Calculated properties

B2 NiAl (space group Pm-3m) by EAM (force field) → longitudinal sound speed in the polycrystalline material 4.972 km s⁻¹, polycrystalline shear wave velocity 2.134 km s⁻¹, elastic Debye temperature θ_D 302.8 K
Sc₃InB (space group Pm-3m), keeping the Sc₃InN lattice by PET-OMat-S (machine-learned potential) → longitudinal sound speed in the polycrystalline material 6.469 km s⁻¹, polycrystalline shear wave velocity 3.571 km s⁻¹, elastic Debye temperature θ_D 453.0 K
zinc-blende ZrC (space group F-43m) by PET-OMat-S (machine-learned potential) → longitudinal sound speed in the polycrystalline material 6.040 km s⁻¹, polycrystalline shear wave velocity 2.820 km s⁻¹, elastic Debye temperature θ_D 371.2 K; vs expt.: ZrC (Fm-3m): longitudinal speed of sound 8.24 km/s (298 K), Debye temperature 700 K (from elastic constants, per gram-atom of alloy)
SnAs (space group Fm-3m), keeping the SnP lattice by PET-MAD-S 1.6 (machine-learned potential) → longitudinal sound speed in the polycrystalline material 4.637 km s⁻¹, polycrystalline shear wave velocity 2.253 km s⁻¹, elastic Debye temperature θ_D 271.6 K; vs expt.: unstrained SnAs (Fm-3m): Debye temperature 235 K (calorimetric)
metacinnabar (HgS), keeping the CdS lattice by LDA → longitudinal sound speed in the polycrystalline material 3.459 km s⁻¹, polycrystalline shear wave velocity 1.302 km s⁻¹, elastic Debye temperature θ_D 152.3 K; vs expt.: unstrained HgS (cinnabar, P3121): longitudinal speed of sound 2.4 km/s, transverse speed of sound 1.27 km/s; unstrained HgS (phase not stated): Debye temperature 152 K (calorimetric, extrapolated to 0 K)
In3GaP4 (space group P-43m), on the lattice of In3GaAs4 by PBE (remark: doubtful) → longitudinal sound speed in the polycrystalline material 4.170 km s⁻¹, polycrystalline shear wave velocity 2.569 km s⁻¹, elastic Debye temperature θ_D 277.5 K
L12 MnZn₃ (space group Pm-3m) by r²SCAN (remark: not the ground state; doubtful) → longitudinal sound speed in the polycrystalline material 4.462 km s⁻¹, polycrystalline shear wave velocity 2.418 km s⁻¹, elastic Debye temperature θ_D 334.6 K
RuAl (space group P213) by PET-MAD-S 1.6 (machine-learned potential) → longitudinal sound speed in the polycrystalline material 6.205 km s⁻¹, polycrystalline shear wave velocity 3.270 km s⁻¹, elastic Debye temperature θ_D 453.3 K
CdNi₃O₄ (space group Pm-3m) by CHGNet 0.3.0 (machine-learned potential) → longitudinal sound speed in the polycrystalline material 6.197 km s⁻¹, polycrystalline shear wave velocity 2.786 km s⁻¹, elastic Debye temperature θ_D 425.0 K
Ba₂BiSbO₆ (space group Fm-3m) by MACE-MPA-0+D3(BJ) (machine-learned potential) → longitudinal sound speed in the polycrystalline material 5.377 km s⁻¹, polycrystalline shear wave velocity 2.853 km s⁻¹, elastic Debye temperature θ_D 375.8 K
Mg₂Pb (space group Fm-3m) by PBE → longitudinal sound speed in the polycrystalline material 3.407 km s⁻¹, polycrystalline shear wave velocity 1.940 km s⁻¹, elastic Debye temperature θ_D 211.6 K; vs expt.: Debye temperature 275 K (from elastic constants, from measured elastic constants)
delta-NbN by MACE-MPA-0 (machine-learned potential) → longitudinal sound speed in the polycrystalline material 7.219 km s⁻¹, polycrystalline shear wave velocity 2.812 km s⁻¹, elastic Debye temperature θ_D 426.6 K; vs expt.: Debye temperature 363 K (calorimetric, heat capacity); NbN (hexagonal epsilon-NbN, P63/mmc): longitudinal speed of sound 8.77 km/s (ceramic, 300 K, ultrasonic interferometry), transverse speed of sound 4.91 km/s (ceramic, 300 K, ultrasonic interferometry)
zinc-blende BP by r2SCAN+rVV10 → longitudinal sound speed in the polycrystalline material 11.63 km s⁻¹, polycrystalline shear wave velocity 7.641 km s⁻¹, elastic Debye temperature θ_D 1100 K; vs expt.: Debye temperature 985 K
cubic perovskite SrNbO₃ (space group Pm-3m), keeping the BaNbO₃ lattice by SevenNet-l3i5 (machine-learned potential) → longitudinal sound speed in the polycrystalline material 6.608 km s⁻¹, polycrystalline shear wave velocity 3.453 km s⁻¹, elastic Debye temperature θ_D 473.4 K
PaN (space group P6₃mc) by r²SCAN → longitudinal sound speed in the polycrystalline material 4.165 km s⁻¹, polycrystalline shear wave velocity 1.941 km s⁻¹, elastic Debye temperature θ_D 246.4 K
ZnHg₃Se₄ (space group P-43m) by PBEsol → longitudinal sound speed in the polycrystalline material 3.191 km s⁻¹, polycrystalline shear wave velocity 1.490 km s⁻¹, elastic Debye temperature θ_D 166.3 K